| Compound | Symmetry | System | experimental value | Functional | Remark | Result |
|---|---|---|---|---|---|---|
| orthorhombic antiperovskite Ba3SiO | - | sulfur replacing oxygen (S_O), substitution level 1/8 | undoped Ba3SiO (orthorhombic inverse perovskite, Pnma): band gap = 0.62 eV (ceramic, 300 K, diffuse reflectance) | r2SCANh | - | calculated largest E_g near the Fermi energy 1.051 eV; calculated HOMO-LUMO gap 1.051 eV |
| BeAl6P2As5 | C2 | intermediate defect pair | - | HSE | - | calculated largest E_g near the Fermi energy 1.686 eV; calculated HOMO-LUMO gap 0.000 eV |
| ZnSiN2 | R3m | neutral interstitial silicon (Si_i), supercell size: 28 atoms | - | r2SCAN+D3(BJ) | - | calculated largest E_g near the Fermi energy 1.679 eV; calculated HOMO-LUMO gap 1.679 eV |
| ZrTiI4 | - | vanadium replacing zirconium in a sheet, substitution level 1/6 | - | HSE | - | calculated largest E_g near the Fermi energy 0.929 eV; calculated HOMO-LUMO gap 0.929 eV; net spin magnetization integrated over the cell 3 μ_B; max. atomic spin moment m_s 2.645 μ_B |
| kesterite Cu2ZnSnSe4 | - | - | band gap = 1.0 eV (direct) | r2SCANh | doubtful | calculated largest E_g near the Fermi energy 0.742 eV |
| Na2ScSbTe4 | P2/m | neutral vacant sodium site (Va_Na) (site 1 of 2), supercell size: 32 atoms | - | HSE | - | calculated largest E_g near the Fermi energy 1.300 eV; calculated HOMO-LUMO gap 0.000 eV |
| Na2IrF6 | P-31m | neutral vacant fluorine site (Va_F), supercell size: 27 atoms | - | HISS | doubtful | calculated largest E_g near the Fermi energy 1.875 eV |
| Ga2TeS | - | germanium replacing gallium (Ge_Ga) (next to 1 Ga, 1 S and 2 Te) in a sheet, substitution level 1/16 | - | DFT-LDA | - | calculated largest E_g near the Fermi energy 1.297 eV; calculated HOMO-LUMO gap 0.000 eV |
| BaZn2Si2O7 | Cmcm | mercury replacing zinc (Hg_Zn), with 25% mercury | - | MN12-L | - | calculated largest E_g near the Fermi energy 2.602 eV; calculated HOMO-LUMO gap 2.602 eV |
| Ga3P2As | Pm | tellurium replacing arsenic (Te_As) (site 1 of 2), with 25% tellurium | - | GGA-PBEsol | - | calculated largest E_g near the Fermi energy 0.943 eV; calculated HOMO-LUMO gap 0.000 eV |
| Mg3CdZn4S8 | Cm | antimony replacing magnesium (Sb_Mg) (site 2 of 3), substitution level 1/6 | - | HSE | doubtful: the run may have ended in a false, metastable or unconverged electronic or spin state | calculated largest E_g near the Fermi energy 0.883 eV; calculated HOMO-LUMO gap 0.000 eV; net spin magnetization integrated over the cell 0.500 μ_B; max. atomic spin moment m_s 0.165 μ_B |
| GaAl6PAs6 | R3m | neutral As-on-Al antisite (site 3 of 6), 42-atom cell | - | HSE | doubtful | calculated largest E_g near the Fermi energy 0.704 eV |
| BaYSe2F | P4/mmm | - | - | HISS+SOC | - | calculated largest E_g near the Fermi energy 2.758 eV; calculated HOMO-LUMO gap 2.758 eV |
| In5AlAs6 | C2 | gallium replacing aluminum (Ga_Al), substitution level 1/4 | - | r2SCANh | - | calculated largest E_g near the Fermi energy 0.943 eV; calculated HOMO-LUMO gap 0.943 eV |
| Na5NpO6 | C2/m | neutral Np-on-Na antisite (site 2 of 3), 36-atom cell | - | PBE0-1/3 | doubtful | calculated largest E_g near the Fermi energy 3.103 eV |
| AgS2 | P2/c | neutral O interstitial, 24-atom cell | - | HSE | - | calculated largest E_g near the Fermi energy 1.283 eV; calculated HOMO-LUMO gap 0.000 eV |